Calculated properties

At the PBEsol level, rhombohedral In3GaAl4O12 (R3) shows an E_f of -2.36 eV per atom.
At the LDA level, the point defect Te_S (site 4 of 4) in a sheet of Mo3S4Se2 (1 in 12) shows a lattice constant a of 3.177 angstrom, a cell parameter along the b axis of 16.50 angstrom, a z_max − z_min of the atomic positions of 3.645 angstrom, a doped-site bond distance d_avg, averaged over the 3 nearest neighbours of 2.681 angstrom and a relative change in area per atom of 1.007 %.
According to PBE, monoclinic Na4PdPtAs4 (C2/m) has an E_f of -0.43 eV per atom.
At the r2SCAN level, a sheet of 2H-TaS2 (P63/mmc) (4 layers) shows a WF of 6.07 eV. In experiments on TaS2 (P63/mmc), the work function is 5.6 eV.